DFT results

- ordered GaP0.25As0.75 (space group No. 38): PET-OMAD-S (machine-learned potential) formation energy from the elements -0.33 eV per atom
- NiPd3Au3Al (space group No. 21): r²SCAN formation energy from the elements -0.30 eV per atom
- HgSbAs (space group C2/m): optB88-vdW (remark: doubtful: it includes the strain energy of another functional's geometry) formation energy from the elements 0.01 eV per atom
- Mg4CdHgS6 (space group No. 10): r²SCAN formation energy from the elements -1.23 eV per atom
- Co4PdNi (space group No. 187): r2SCAN+rVV10 (remark: doubtful: it includes the strain energy of another functional's geometry) formation energy from the elements 0.03 eV per atom
- Hf2RhCu3 (space group P4mm): PBEsol formation energy from the elements -0.36 eV per atom
- MgYRh2Sn2 (space group No. 164): LDA formation energy from the elements -0.71 eV per atom
- Ag2F3 (space group No. 167), R-3 starting geometry: AM05 (remark: doubtful: it includes the strain energy of another functional's geometry) formation energy from the elements -0.96 eV per atom
- Mg2HgCdSe4 (space group P31m): r²SCAN formation energy from the elements -0.97 eV per atom
- RuCu2Pt2Pd4 (space group Imm2): PET-OMat-S (machine-learned potential) formation energy from the elements 0.01 eV per atom
- Ni3Co7 (space group No. 12): PBEsol formation energy from the elements 0.00 eV per atom
- Ti3Pt2NiSi3 (space group No. 9): SevenNet-l3i5 (machine-learned potential) formation energy from the elements -0.92 eV per atom
- RbAuCl4 (space group No. 15): PBEsol formation energy from the elements -0.99 eV per atom; vs expt.: formation enthalpy -614 kJ/mol, or -1.06 eV/atom (isoperibol solution calorimetry)
- ScTaZr6 (space group No. 187): r²SCAN formation energy from the elements 0.06 eV per atom
- Fe5Ge (space group No. 65): r²SCAN formation energy from the elements -0.04 eV per atom
- BaAgLiSe2 (space group No. 67): LDA (remark: doubtful: it includes the strain energy of another functional's geometry) formation energy from the elements -1.13 eV per atom
- Al3Ga4N4P3 (space group Imm2): rev-vdW-DF2 formation energy from the elements -0.52 eV per atom
- Sc2Cu2Sn (space group No. 127): LDA formation energy from the elements -0.51 eV per atom
- SrHg5P4 (space group No. 164): MACE-MPA-0 (machine-learned potential) formation energy from the elements 0.00 eV per atom
- Sn3Si4Ge7 (space group No. 160), ordering with R3m symmetry, 14% of pairs unlike: PET-OMat-S (machine-learned potential) formation energy from the elements 0.09 eV per atom
- In2Al4As5Sb (space group No. 156): PBEsol formation energy from the elements -0.27 eV per atom
- MoFe3 (space group Pmmn): SevenNet-0 (machine-learned potential) formation energy from the elements -0.03 eV per atom
- Ta5Cr3 (space group No. 123): HSE06 formation energy from the elements 0.30 eV per atom
- AgTlGeF6 (space group No. 216): LDA formation energy from the elements -2.13 eV per atom
- TiAgB (space group No. 164): RPA@r2SCAN formation energy from the elements -0.47 eV per atom
- Ca2Al2SiGeO8F2 (space group C2): r²SCAN formation energy from the elements -3.20 eV per atom
- La12CoAuIn4 (space group No. 189): optPBE-vdW formation energy from the elements -0.38 eV per atom
- BaCa3Ge4O12 (space group No. 6): SevenNet-l3i5 (machine-learned potential) formation energy from the elements -2.16 eV per atom
- TaPt3 (space group No. 139): PBEsol formation energy from the elements -0.70 eV per atom
- TaPt2Cu (space group P4/mmm): PET-OMat-S (machine-learned potential) formation energy from the elements -0.47 eV per atom
- Sc2Pd6B (space group No. 225): HSE06 formation energy from the elements -0.97 eV per atom
- Ag5Al2 (space group No. 15): PBEsol formation energy from the elements -0.10 eV per atom